Calculated properties

With DFT-r2SCAN, we obtain for YPd₂Sn (P2₁/m) (remark: metallic, and in good metals electrons carry most of the heat) a B/G ratio of 3.28, a longitudinal sound velocity of 3.86 km s⁻¹, a transverse wave speed cT of 1.80 km s⁻¹, a mean acoustic wave velocity of 2.03 km s⁻¹, a Debye temperature θD of 224 K and a theoretical minimum κL of 0.57 W m⁻¹ K⁻¹. Experimentally, YPd2Sn (cubic L21 Heusler, Fm-3m) has a Debye temperature of 210 K (ceramic, calorimetric, relaxation calorimetry).
With DFT-HSE06, we obtain for Cs₃SrPu₂O₉ (Cm) a calculated minimum direct band gap of 2.40 eV.
Calculations on CaPt₄Tl (F4̄3m) with DFT-r2SCAN yield a ratio of absorption cross-section to particle volume for a small sphere suspended in water at wavelengths of 400 to 700 nm of 11 μm²/μm³ and a ratio of absorption cross-section to particle volume for a small sphere suspended in water at wavelengths of 700 to 1350 nm of 4.8 μm²/μm³.
Calculations on La8Sb4AsTe3 (R-3m) with r²SCAN+rVV10 yield a band center ε_5s − EF of occupied Te states of -12.03 eV, a number of 5p electrons per tellurium atom in filled states of 4.4 and a band center ε_5p − EF of occupied Te states of -3.81 eV.
Calculations on lithium nickel oxide (C2/m) with r²SCAN+U yield a hole eff. mass (19° from a) of 0.81 m0, a hole effective mass along b of 1.9 m0 and a hole eff. mass (19° from ab-plane normal) of 2.6 m0.
With r²SCAN+rVV10, we obtain for La7C2Bi3 (Cmmm) a number of 5d electrons per lanthanum atom in filled states of 2.1, a number of 4f electrons per lanthanum atom in filled states of 0.2, a band center ε_4f − EF of occupied La states of -1.66 eV, a number of 2p electrons per carbon atom in filled states of 3.0, a band center ε_2p − EF of occupied C states of -2.13 eV and a number of 6s electrons per bismuth atom in filled states of 1.6.
Calculations on MgRhSn (P4/nmm) with DFT-r2SCAN yield a plasma frequency of 4.59 eV, a Fermi-surface rms average of vF of 5.51 ×10⁵ m/s, a figure of merit ρ0λ of 14.2 ×10⁻¹⁶ Ω m², a minimum plasma frequency of 4.43 eV, a maximum plasma frequency of 4.67 eV and a resistivity × MFP along the best axis of 13.8 ×10⁻¹⁶ Ω m².
Calculations on Pa₂AsN₂ (P3̄m1) with DFT-r2SCAN yield a magnitude of the N quadrupole coupling constant of 0.267 MHz and a maximum nitrogen nuclear quadrupole resonance (NQR) frequency of 0.200 MHz.